We ran r²SCAN on intermetallic Al5GaSn in P4/mmm (at the lattice parameters of Mg5GaSn) and found that its average nearest-neighbor distance ⟨dNN⟩ is 2.883 Å and its mean distance between the Al site and its first-shell neighbors is 3.127 Å. When Ge2BiGaTe5 in Cm is calculated with GGA-PBEsol (remark: doubtful: differences from other cells or methods may come from unequal k-meshes, smearings or other settings), the lowest zone-center optical phonon frequency (negative if imaginary) is -88.14 cm⁻¹. When intermetallic NbCo5 in Cmmm is calculated with r²SCAN, the volume per atom is 12 A^3/atom. When CdZn4Se2Te3 in R3m (+1% uniaxial strain along [1-100]) is calculated with HSE, the lattice parameter a is 4.302 Å, the c-axis length is 52.58 Å, the theoretical density is 5.445 g/cm3, the average nearest-neighbor distance ⟨dNN⟩ is 2.577 Å, the d_min(Te–first shell) is 2.641 Å and the maximum distance from Te to its first-shell neighbors is 2.807 Å. We ran PET-OMat-S+D3(BJ) (machine-learned potential) on ordered AgGa0.5Al0.5Se2 in I-4 and found that its volume per atom is 24 A^3/atom. We ran DFT-LDA on intermetallic CuIn2 in Fm-3m and found that its E_f is -0.1 eV/atom. When intermetallic Sc2RuIn in P4/mmm (P = 1.5 GPa) is calculated with GGA-PBEsol, the volume per atom is 19 A^3/atom. Measurements on Sc2RuIn (P4/mmm) at ambient pressure find a volume of 19.23 Å³/atom (293 K, diffraction). When Al4N3As in Pmm2 is calculated with r2SCAN+SOC (remark: doubtful: it includes the strain energy of another functional's geometry), the E_f is -1.1 eV/atom. We ran SCAN+rVV10 on ZrAuCd4 in P6/mmm and found that its volume per atom is 20 A^3/atom. We ran GGA-PBEsol on ordered HfSn0.5Si0.5O4 in I-4m2 and found that its θD from the mean sound velocity is 447.8 K. When LiLaSn2O6 in R3 is calculated with N12 (remark: doubtful: it includes the strain energy of another functional's geometry), the E_f is -2.1 eV/atom. When the cesium tin antimonide CsSnSb in R3m is calculated with PET-OMat-S+D3(BJ) (machine-learned potential), the Hill shear modulus is 13.26 GPa, the E_VRH is 33.36 GPa, the single-crystal elastic constant C11 is 40.53 GPa, the single-crystal elastic constant C12 is 15.57 GPa, the single-crystal elastic constant C13 is 12.80 GPa and the single-crystal elastic constant C33 is 42.75 GPa. When BaHfN2O8 in C2/m is calculated with WC (remark: doubtful: it includes the strain energy of another functional's geometry), the E_f is -1.4 eV/atom. When the bismuth tungsten oxide Bi6WO12 in R-3 (+3% shear, axes [1-100] and [11-20]) is calculated with HSE, the computed band gap is 3.4 eV. We ran HSE on ordered CdMnSe0.5Te1.5 in P3m1 (at the lattice parameters of Cd2Zn2SeTe3) and found that its largest local magnetic moment (spin contribution) is 4.528 μB. When intermetallic La3ZnCd in Cmcm is calculated with HISS, the N(E) within ~0.4 eV of EF is 0.871 states/eV per atom, the largest normal-mode wavenumber at the simulation cell's Brillouin-zone center is 138.5 cm⁻¹ and the excess enthalpy over a mechanical mixture of I4/mmm La3Zn2 and I4/mmm La3Cd2 is 14.15 meV/atom. We ran GGA-PBEsol on Cu2Te2S in C2/m ((001) plane strained biaxially by +3%, remaining dimensions unchanged) (remark: without LO-TO splitting) and found that its highest phonon wavenumber at q = 0 (without LO–TO splitting) is 264 cm⁻¹. When ZrTi2AlIn2 in I4/mmm is calculated with PET-OMat-S (machine-learned potential) (remark: without LO-TO splitting), the highest phonon wavenumber at q = 0 (without LO–TO splitting) is 311 cm⁻¹. When Ag2ZnSiS4 in Pmn21 is calculated with r²SCAN, the electron effective mass is 0.23 m0. We ran rVV10 on Ca4O4Br3Cl in Cm (remark: doubtful) and found that its electron effective mass is 1.35 m0. When Cs3AuI2 in I4/mmm is calculated with GGA-PBEsol (remark: without LO-TO splitting), the highest phonon wavenumber at q = 0 (without LO–TO splitting) is 71 cm⁻¹. We ran GGA-PBEsol on In2H2O2SeS in Pm and found that its computed band gap is 0.9 eV. When ZnAlPS in R3m (+1% biaxial strain in the (10-10) plane) is calculated with GGA-PBEsol, the computed minimum direct band gap is 1.854 eV. We ran GGA-PBEsol on In2AlP2As in P-3m1 and found that its single-crystal elastic constant C33 is 124.1 GPa, its single-crystal elastic constant C44 is 47.34 GPa, its direction-averaged Drude plasma frequency is 5.324 eV, its basal-plane Drude plasma energy ħω_p is 5.312 eV, its c-axis Drude plasma frequency is 5.347 eV and its directionally averaged resistivity–mean free path product is 13.23 10⁻¹⁶ Ω m². When Ti2VSn in P4/mmm (on the lattice of Ti2TaSn) is calculated with MS-B86bl, the computed band gap is 0.0 eV. When intermetallic MnPt5 in Cmmm ((010)-plane biaxial strain: +2%) is calculated with PET-OMat-S (machine-learned potential), the lowest zone-center optical phonon frequency (negative if imaginary) is 90.66 cm⁻¹. When GaAs (gallium monoarsenide) in P63/mmc is calculated with GGA-PBEsol, the volume per atom is 19 A^3/atom. As measured, GaAs (F-43m) has a volume of 22.59 Å³/atom (diffraction). When intermetallic CuSnBi in P63mc is calculated with r²SCAN, the N(E) within ~0.2 eV of EF is 0.383 states/eV per atom. When ordered In0.6Ga0.2Al0.2As in Cm is calculated with AM05, the E_f is -0.3 eV/atom. When Cs2K3LiF6 in C2 is calculated with MS0 (remark: doubtful: it includes the strain energy of another functional's geometry), the E_f is -2.7 eV/atom. When ordered Hf0.5Ti0.5Pd3Zn2 in I4/mmm is calculated with r²SCAN, the N(E) within ~0.4 eV of EF is 0.501 states/eV per atom and the largest normal-mode wavenumber at the simulation cell's Brillouin-zone center is 242.7 cm⁻¹. We ran GGA-PBEsol on intermetallic Cu4AgIn in Cmmm and found that its N(E) within ~0.2 eV of EF is 0.315 states/eV per atom.